DFT (PBEsol) predicts that the (100) surface of PtCoAl in I4mm, #107 (4.1 Å slab) has a surface energy γ of 2.23 J/m^2.

PET-OMat-S+D3(BJ) (machine-learned potential) predicts that a neutral N-site vacancy (VN) in beta-zirconium nitride iodide (24 atoms per supercell, pure elements as reference) has an E_f of 3.23 eV.

PBE+D3(BJ) gives the (11-20) surface of AsP in R3m, #160 (5.4 Å slab) a theoretical lowest direct band-gap energy E_dir of 0.544 eV. Experimentally, bulk AsP (alloy, Cmce) has a band gap of 0.23 eV (FTIR absorption).

PBE+D3 predicts that a sheet of In3Te4 in R-3m, #166 (2-layer-thick film) has an electronic DOS in a window of about ±0.2 eV centered on the Fermi energy of 0.221 states/eV per atom.

hybrid DFT (HSE06) gives a Sb-on-Te substitution (SbTe) in a sheet of tungsten ditelluride (+1% in-plane biaxial strain, 12.5% Sb doping) a theoretical largest Eg near the Fermi energy of 0.650 eV, a theoretical gap between the highest occupied and lowest unoccupied levels of 0.170 eV, a net spin magnetic moment per cell of 1 Bohr magnetons and a maximum local spin moment of 0.164 Bohr magnetons.

DFT (PBEsol) predicts that neutral Si on the N site (SiN) in chalcopyrite magnesium silicon nitride (32 atoms per supercell, pure elements as reference) has an E_f of 7.72 eV.

DFT (PBEsol) gives hcp Al in P63/mmc a cell length a of 2.841 angstrom, a cell parameter along the c axis of 4.671 angstrom, a density of 2.746 g cm⁻³, a mean distance to the closest neighbouring atom of 2.841 angstrom and a min. internuclear distance of 2.841 angstrom. Experimentally, Al (fcc, Fm-3m) has a density of 2.7 g/cm³.

DFT (r2SCAN) gives SnSi2GeO8 in C2, #5 an atomic volume of 15.1 Å3/atom.

DFT (PBE) predicts that BaSr3Mg2P3Cl3 in Cm, #8 has a hole effective mass (harmonic mean over directions) of 1.077 m0.

DFT (PBEsol) gives NaAgCo2O4 in P-1, #2 (remark: doubtful: it relaxed to a cell whose proportions differ from the given one's by over 8%) an atomic volume of 9.8 Å3/atom.

DFT (PBEsol) predicts that the (11-20) surface of W2MoN3 in P-6m2, #187 (5.7 Å slab) has an electronic DOS in a window of about ±0.2 eV centered on the Fermi energy of 0.403 states/eV per atom.

HSE06@PBE predicts that the (010) surface of GeSi2N4 in P21/m, #11 (6.0 Å slab) has an EA of 4.23 eV.

LAK gives θ-tantalum nitride in P-6m2, #187 an electronic DOS in a window of about ±0.4 eV centered on the Fermi energy of 0.031 states/eV per atom.

DFT (PBEsol) predicts that the (100) surface of YFe2Si2 in I4/mmm (3.9 Å film) (remark: doubtful) has a mean distance to the closest neighbouring atom of 2.347 angstrom, a film thickness (nucleus to nucleus) of 2.651 angstrom and a min. internuclear distance of 2.277 angstrom.

WC predicts that the (110) surface of W in Im-3m (11.2 Å film) (remark: doubtful: it includes the strain energy of another functional's geometry) has a surface energy γ of 3.55 J/m^2. In experiments on W (Im-3m), the mean surface energy is 2.9 J/m² (crystal-vapor).

DFT (LDA) gives Ga4Sb3As in P-43m a bulk modulus K of 59 GPa.

optB86b-vdW predicts that the (11-20) surface of beta-nickel(II) sulfide (18.8 Å slab) has an electronic DOS in a window of about ±0.2 eV centered on the Fermi energy of 0.441 states/eV per atom.

DFT (LDA) gives SnGe3 in Pmn21 a cell length a of 4.126 angstrom, a cell parameter along the b axis of 8.266 angstrom and a cell parameter along the c axis of 5.836 angstrom.

DFT (PBEsol) predicts that HfZr3O8 in Amm2, #38 has a theoretical largest Eg near the Fermi energy of 4.078 eV and a theoretical gap between the highest occupied and lowest unoccupied levels of 4.078 eV.

PET-MAD-S 1.6 (machine-learned potential) gives Al8C3Si2Ge in Cm, #8 (remark: doubtful: the cell and its end members may not have kept one structure) an E_mix (ref. Al8C3Si3 and Al8C3Ge3, both Cm) of -5.322 meV/atom.

PET-OMat-S (machine-learned potential) gives a B-on-Ge substitution (BGe) in Th2SiGeO8 in I-4m2, #119 (on 1 of 4 sublattice sites) a substitutional energy of 0.08 eV.

DFT (PBE) gives an Au-on-Ni substitution (AuNi) (next to 12 Ni) in Ni7Pt in Fm-3m, #225 (doped with 3.57% gold) an electronic DOS in a window of about ±0.4 eV centered on the Fermi energy of 1.536 states/eV per atom, a DOS spin polarization near EF of -60.38 %, a net spin magnetic moment per cell of 18.03 Bohr magnetons and a maximum local spin moment of 0.763 Bohr magnetons.

r²SCAN+rVV10+SOC gives the (110) surface of NaAuPb in Fmmm (9.8 Å film) an electronic DOS in a window of about ±0.2 eV centered on the Fermi energy of 0.323 states/eV per atom.

PET-OMat-S (machine-learned potential) predicts that Yb4Se3S in Pm-3m has a formation energy from the elements of -1.69 eV atom⁻¹.

optB88-vdW predicts that a sheet of NbWS4 in Cm, #8 (2-layer-thick film) has an energy of cleavage of 0.55 J/m^2.

rev-vdW-DF2 predicts that a Br-on-Se substitution (BrSe) (next to 2 Pt and 1 Se) in PtPdSe2S2 in P-1, #2 (doped with 25% bromine) has a net spin magnetic moment per cell of 0.979 Bohr magnetons and a maximum local spin moment of 0.287 Bohr magnetons.

DFT (PBEsol) gives a neutral vanadium-site vacancy (v_V) in cobalt metavanadate in C2/m, #12 (27-atom host supercell) an average nearest-neighbor outward relaxation at the defect site of 0.227 angstrom and a maximum host-atom displacement of 0.609 angstrom.

DFT (PBE) predicts that the (111) surface of Fe in Fm-3m (9.8 Å film) (remark: doubtful) has an electronic DOS in a window of about ±0.2 eV centered on the Fermi energy of 1.528 states/eV per atom, a DOS spin polarization near EF of 15.62 % and a maximum local spin moment of 1.200 Bohr magnetons.

MACE-MPA-0 (machine-learned potential) gives the (11-20) surface of cobalt aluminide in P-6m2, #187 (8.1 Å slab) a surface energy γ of 1.88 J/m^2.

DFT (PBE) gives the (101) surface of Sr2Cu6P5 in I4/mmm, #139 (4.1 Å slab) a theoretical energy band gap of 0.00 eV.

DFT (PBEsol) gives the (11-20) surface of hexagonal tungsten mononitride in P-6m2, #187 (10.0 Å slab) a surface energy γ of 2.04 J/m^2.

DFT (PBE) gives the (11-20) surface of CdZnO2 in P3m1, #156 (5.2 Å slab) a surface energy γ of 0.68 J/m^2.